Q: What does rMS-RPBEl give for Ge3C4 (C2/m) (remark: doubtful: it includes the strain energy of another functional's geometry)?
A: The formation energy is 0.56 eV per atom.

Task: estimate the BLYP result for La2PdMgSb2O2 (P-4m2) (remark: doubtful: it includes the strain energy of another functional's geometry).
Answer: formation energy -1.96 eV per atom

Task: estimate the r2SCAN-L result for Pt2Ni2GeSi (P4mm).
Answer: formation energy -0.45 eV per atom

Task: estimate the DFT (LDA) result for Y4PbPTe2 (Imma) (remark: doubtful: it includes the strain energy of another functional's geometry).
Answer: formation energy -1.22 eV per atom

Q: What does SOGGA give for MoNi5 (Cmmm) (remark: doubtful: it includes the strain energy of another functional's geometry)?
A: The formation energy is -0.06 eV per atom.

Q: What does MACE-MPA-0 (machine-learned potential) give for ZrO2 (zirconium(IV) oxide) (P3121)?
A: The formation energy is -3.20 eV per atom.
When ZrO2 (phase not stated) is measured, the formation enthalpy is -1101.3 kJ/mol (298 K).

Task: estimate the MACE-MPA-0 (machine-learned potential) result for Ir3Co4Ni (P4mm).
Answer: formation energy 0.06 eV per atom

Task: estimate the DFT-HSE06 result for SrMg2Bi2O8 (R-3).
Answer: formation energy -1.60 eV per atom

Q: What does DFT-r2SCAN give for Fe9Al2Si (P-3m1)?
A: The formation energy is -0.19 eV per atom.

Task: estimate the PET-OMat-S (machine-learned potential) result for TaMo3 (Fm-3m).
Answer: formation energy -0.11 eV per atom

Task: estimate the DFT-HSE06 result for Rh5Zn4Al (P4/mmm) (remark: doubtful: it includes the strain energy of another functional's geometry).
Answer: formation energy -0.73 eV per atom

Task: estimate the DFT-r2SCAN result for La2Cu2Cd (Immm).
Answer: formation energy -0.24 eV per atom

Task: estimate the DFT (LDA) result for TaWN2 (P-3m1) (remark: doubtful: it includes the strain energy of another functional's geometry).
Answer: formation energy -0.99 eV per atom

Task: estimate the DFT-HSE06 result for LiRuSi2O6 (R3).
Answer: formation energy -2.04 eV per atom

Q: What does DFT-HSE06 give for Fe2Si8As3P5 (P1) (ordered P1 structure with 58% unlike-atom pairs)?
A: The formation energy is -0.15 eV per atom.

Q: What does DFT-PBEsol give for NaAu3HfTe4 (P-43m)?
A: The formation energy is -0.40 eV per atom.

Task: estimate the DFT-HSE06 result for InGaAs2 (Cmmm) (remark: doubtful: it includes the strain energy of another functional's geometry).
Answer: formation energy 0.21 eV per atom

Q: What does MACE-MPA-0 (machine-learned potential) give for FeAl (iron monoaluminide) (Pnma)?
A: The formation energy is -0.25 eV per atom.
Measurements on FeAl (Pm-3m) find a formation enthalpy of -50 kJ/mol (thermochemical measurement).

Q: What does DFT-r2SCAN give for Zn2Hg2SSe3 (P3m1)?
A: The formation energy is -0.52 eV per atom.

Task: estimate the LAK result for BeZnSi2P4 (Aem2) (remark: doubtful: it includes the strain energy of another functional's geometry).
Answer: formation energy -0.38 eV per atom

Task: estimate the DFT-HSE06 result for NiAs-type titanium(II) telluride (P63/mmc) (remark: doubtful: it includes the strain energy of another functional's geometry).
Answer: formation energy -0.67 eV per atom

Task: estimate the DFT-PBEsol result for Na2ZnSiSe4 (I-42m).
Answer: formation energy -0.70 eV per atom

Task: estimate the DFT-r2SCAN result for In8N7Sb (P-4m2).
Answer: formation energy 0.07 eV per atom

Task: estimate the DFT (LDA) result for PSiF7 (P-1).
Answer: formation energy -2.55 eV per atom

Q: What does DFT-PBEsol give for HfNi5 (Cmmm)?
A: The formation energy is -0.30 eV per atom.

Task: estimate the DFT-PBEsol result for IrAg6 (I4/mmm).
Answer: formation energy 0.17 eV per atom

Q: What does r2SCAN+D3(BJ) give for BaCdNH (P63mc)?
A: The formation energy is -0.25 eV per atom.

Q: What does DFT (LDA) give for Ag2NiPbO4 (P2/m) (remark: not the ground state; doubtful: it includes the strain energy of another functional's geometry)?
A: The formation energy is -0.78 eV per atom.

Task: estimate the DFT-r2SCAN result for Ca5BiPO2 (Cm).
Answer: formation energy -2.01 eV per atom

Task: estimate the SevenNet-l3i5 (machine-learned potential) result for GaB5P6 (P3m1).
Answer: formation energy -0.30 eV per atom

Q: What does SevenNet-l3i5 (machine-learned potential) give for Al2CsAgO4 (P-6m2)?
A: The formation energy is -1.80 eV per atom.

Task: estimate the TM result for BaSrY2O5 (P-1) (ordered P-1 structure with 0% unlike-atom pairs) (remark: doubtful: it includes the strain energy of another functional's geometry).
Answer: formation energy -3.23 eV per atom